WCo [P-6m2], (11-20)-oriented surface, t_film = 6.7 Å / r²SCAN (remark: doubtful: it includes the strain energy of another functional's geometry) / surface energy: 2.74 J m-2
Sr2NF, slab model of the (11-20) surface, ~8 Å thick ({110} of the parent cubic lattice), outermost F replaced by Br / GGA-PBEsol / computed Eg: 0.79 eV
Ba2HfPbO6 [P4/mmm] / MACE-MPA-0 (machine-learned potential) / volume: 15.6 Å³/atom
double perovskite Ba2YTaO6 [Fm-3m], (1 1 0)-oriented surface, t_film = 8.9 Å / GGA-PBEsol / ionization potential (IP): 5.34 eV
galena (PbS), (1 1 0)-oriented surface, t_film = 18.8 Å / HSE / computed Eg: 0.52 eV [experiment: bulk PbS (Fm-3m): band gap = 0.4 eV (bulk)]
Th4O4Se3S [I4mm] / GGA-PBEsol (remark: doubtful) / total (electronic + ionic) dielectric constant: 25.2
HfSnS2Se2 [P2/m], two-dimensional crystal, 3-layer / PBE+D3(BJ) / cleavage energy: 0.38 J m-2
Si3GeP4Br4 [C2] / PET-MAD-S 1.6 (machine-learned potential) (remark: doubtful: it includes the strain energy of another functional's geometry) / ΔHf: -0.07 eV atom⁻¹
MgZnO2 [Pmc2_1] / HSE06@PBE / computed minimum direct band gap: 3.889 eV [experiment: MgZnO2 (alloy, P63mc): band gap = 4.5 eV (film)]
NbVCO [R3m], (11-20)-oriented surface, t_film = 9.1 Å / r²SCAN / mean nearest-neighbour (NN) spacing: 2.010 Å / z_max − z_min of the slab's atomic positions: 7.987 Å / minimum interatomic distance: 1.920 Å
Sn2Ge3SiN8 [C2/m], neutral Li_i, 28-site supercell, all Δμ = 0 relative to the elemental phases / MACE-MPA-0 (machine-learned potential) / E_form: 0.89 eV
SnGeO4 [P-3m1], neutral V_Ge, cell size N_atoms = 24 / rVV10 / average outward displacement of the defect's nearest neighbors: 0.185 Å / displacement d_max of the most displaced host atom: 0.215 Å
LaRu2As2 [I4/mmm], (1 0 0)-oriented surface, t_film = 8.4 Å / GGA-PBE / electron work function: 4.01 eV
GeSi3 [P-4m2], Co substituting for Si (next to 4 Si), 1 in 24 / r²SCAN / substitutional energy: 1.92 eV
α-Ga2O3 [R-3c], (0001)-oriented surface, t_film = 9.0 Å / r²SCAN / surface energy: 1.27 J m-2
SnSi4Ge5 [Cm], neutral V_Ge (site 2 of 5), cell size N_atoms = 30 / rev-vdW-DF2 / density of states within about 0.4 eV of the Fermi energy: 0.208 states/eV per atom
Sn2S3Se [Pm], sheet, 3 layers / PBE+D3(BJ) / electron effective mass: 0.37 m₀
InGa4Sb5 [Cm], neutral H interstitial, 30-atom cell, from the pure elements / GGA-PBEsol / E_form: 1.19 eV
D022 TiAl3, Ge_Al (site 2 of 2), 1 of 27 replaced / SCAN (remark: doubtful: it includes the strain energy of another functional's geometry) / substitutional energy: -0.15 eV
1T-HfS2 [P-3m1] / MS2 / computed minimum direct band gap: 2.015 eV
VMo3Te5S3 [Pm] / r²SCAN+D3(BJ) / ΔHf: -0.52 eV atom⁻¹
Hg3O2Cl2 [P2_1/c], (0 0 1)-oriented surface, t_film = 6.4 Å / GGA-PBE (remark: doubtful: the cells may differ in a second way, such as a distortion that only some of them made, so their differences needn't come from the stated change) / ionization potential (IP): 6.64 eV
CsRbKCrF6 [F-43m] / GGA-PBEsol / ΔHf: -2.83 eV atom⁻¹
WSTe [R3m] / HSE06@PBE / computed Eg: 0.87 eV